Simulation summary

revTPSS gives TaSn$_{3}$Se$_{5}$Te$_{3}$ in Pm, no. 6 a DOS within ~0.4 eV of E$_{F}$ of 0.432 states/eV per atom.

PBE predicts that HfSi$_{2}$ in P6$_{4}$22, no. 181 has a DOS within ~0.2 eV of E$_{F}$ of 0.358 states/eV per atom, a polycrystalline shear modulus in the Voigt-Reuss-Hill approximation of 104.3 GPa, a Hill-averaged Young's modulus of 250.1 GPa, an elastic tensor component C$_{11}$ of 286.5 GPa, an elastic tensor component C$_{12}$ of 61.07 GPa and an elastic tensor component C$_{13}$ of 46.42 GPa.

As measured, CuI (F-43m) has a volume of 29.08 Å³/atom (diffraction). PET-OMat-S (machine-learned potential) predicts that zinc-blende CuI has a V/N of 27.8 Å³/atom.

PET-OMAD-S (machine-learned potential) predicts that C15 ScAl$_{2}$ (+1.5% [111] uniaxial strain, lateral dimensions fixed) has a strain energy per atom of 1.837 meV per atom and a uniaxial stress σ (positive in tension) of 2.200 GPa.

r²SCAN predicts that CaTiO$_{3}$ in Imma, no. 74 (remark: doubtful) has an effective mass of electrons of 0.78 m0.

Experiment gives W2B (I4/mcm) a band gap of 0 eV (a metal, no gap). PBE gives W$_{2}$B in I4/mcm, no. 140 a theoretical electronic band gap of 0.00 eV.

LDA predicts that RuWO$_{5}$ in P4/nmm, no. 129 has a DOS within ~0.4 eV of E$_{F}$ of 0.360 states/eV per atom and a largest atomic spin magnetic moment of 0.000 μB.

HSE06@PBE gives InGa$_{2}$AlO$_{6}$ in R3, no. 146 (+2.4% biaxial strain parallel to (0001), zero out-of-plane strain) a theoretical electronic band gap of 3.78 eV.

PBEsol gives ordered In$_{1.5}$Al$_{0.5}$O$_{3}$ in R3, no. 146 (-0.75% [1$\bar{1}$00] uniaxial strain) a lattice constant a of 5.311 Å, a c lattice constant of 14.10 Å, a mass per unit volume of 6.727 g/cm3, a mean nearest-neighbour (NN) spacing of 1.993 Å, a shortest Al–neighbor distance in the first coordination shell of 1.912 Å and a maximum distance from Al to its first-shell neighbors of 1.984 Å.

r²SCAN predicts that TiTaWN$_{3}$ in Pm, no. 6 has a V/N of 10.2 Å³/atom.

SevenNet-0 (machine-learned potential) gives FeZnTe2 in R3m (remark: not the ground state) a heat of formation of -0.14 eV atom⁻¹.

LDA (VWN) predicts that ZrCuSi2 in P4/nmm (-1% biaxial strain in the (001) plane) has a theoretical electronic band gap of 0.00 eV.

PBE predicts that AgIn$_{2}$ in R3m, no. 160 has a lattice constant a of 3.428 Å, a c lattice constant of 21.04 Å, a mass per unit volume of 7.852 g/cm3, a mean nearest-neighbour (NN) spacing of 2.969 Å, a shortest In–neighbor distance in the first coordination shell of 2.968 Å and a maximum distance from In to its first-shell neighbors of 3.428 Å.

MACE-MPA-0 (machine-learned potential) gives In3SbS4 in I-42m (remark: doubtful: it relaxed to a cell whose proportions differ from the given one's by over 8%) a heat of formation of -0.20 eV atom⁻¹.

SevenNet-l3i5 (machine-learned potential) gives CoZn$_{2}$O$_{3}$ in Cm, no. 8 a bulk modulus B of 118 GPa.

r²SCAN predicts that GaB$_{2}$AsSb$_{2}$ in Imm2, no. 44 has a V/N of 19.6 Å³/atom.

PBEsol gives Li$_{2}$NbBiSe$_{6}$ in R$\bar{3}$, no. 148 a lattice constant a of 6.324 Å, a c lattice constant of 19.25 Å, a mass per unit volume of 5.901 g/cm3 and a mean nearest-neighbour (NN) spacing of 2.597 Å.

PBEsol gives Sn2HfNbO6 in P4/mmm a mass per unit volume of 7.501 g/cm3, a mean nearest-neighbour (NN) spacing of 2.183 Å, a lattice constant a of 4.063 Å, a c lattice constant of 8.110 Å and a mean distance between the niobium site and the 6 closest atoms of 2.016 Å.

HSE06@PBE gives In$_{2}$GaAlO$_{6}$ in P$\bar{6}$m2, no. 187 (+2.4% [0001] uniaxial strain) a theoretical lowest direct band-gap energy E$_{dir}$ of 3.657 eV.

WC gives Ti$_{3}$AlN$_{4}$ in C2/m, no. 12 a theoretical electronic band gap of 0.00 eV.

As measured, Ba2BiSbO6 (Fm-3m) has a volume of 15.79 Å³/atom (diffraction). PBE predicts that cubic Ba$_{2}$BiSbO$_{6}$ has a V/N of 16.2 Å³/atom.

SCAN predicts that B2 NiGa in Pm-3m (remark: without LO-TO splitting) has a top zone-centre optical mode of 214 cm-1.

r²SCAN predicts that TiSi in Cmmm, no. 65 ((010)-plane biaxial strain: +3%) has a DOS within ~0.2 eV of E$_{F}$ of 0.469 states/eV per atom.

In the lab, KCrS2 (R-3m) shows a volume of 19.99 Å³/atom (diffraction). r²SCAN gives KCrS2 in R-3m (spins alternating (0001) planes) a V/N of 20.4 Å³/atom.